DFT results

Compound; Symmetry; Method; Result; lab value
rutile RuO2; -; BEEF-vdW; net magnetic moment μ 0.00 Bohr magnetons per atom; -
ZrGeTe4; Cmc2_1; DFT-r2SCAN; formation energy per atom -0.60 eV/atom; -
Ni2YB2C; I4/mmm; r²SCAN0; formation energy per atom -0.46 eV/atom; -
orthorhombic CuGeO3; -; PBE0; calculated bandgap 4.92 eV; optical gap 3.5 eV (roughly, at an unstated temperature, from the absorption edge)